Simulation summary

Ba6Ni3Sc2IrO18(10-11) in R-3m / r2SCAN+U (remark: may be polar) / surface energy γ: 1.11 J m-2
Sr3ZrSe5 in Pmma / DFT-r2SCAN / net spin moment: 0.00 μ_B/atom
Mo2SiO5 in P2_1/c / DFT-r2SCAN / E_f: -2.27 eV per atom
In2Hf2(Se2)(P2Se6)Se4 in P-1 / r2SCAN+rVV10 / theoretical density: 5.84 g/cm^3 / energy relative to competing phases: 115 meV atom⁻¹ / energy of cohesion: 3.88 eV per atom
CaCr6Sn in Cmcm / DFT-r2SCAN / cell volume per atom: 17.3 Å³ per atom
ReP in P-6m2 / r2SCAN+rVV10 / cell volume per atom: 14.1 Å³ per atom
Cr2SiSe5 in P-1 / r2SCAN+rVV10 / E_f: -0.67 eV per atom
ScTeI7 in P3m1 / r2SCAN+rVV10 / cell volume per atom: 49.6 Å³ per atom
MgMo2O5 in Cmcm / r2SCAN+U / modulus of elasticity in shear: 60 GPa / tensile modulus: 160 GPa
MgCuZn3 in P1 / DFT-r2SCAN / net spin moment: 0.00 μ_B/atom
RhTaMoO7 in P2_1 / r2SCAN+rVV10 / E_f: -2.13 eV per atom
L21 Co2MnSn / DFT-r2SCAN / net spin moment: 1.30 μ_B/atom; vs lab value: saturation moment per atom = 1.235 μB (powder, 5 K, SQUID)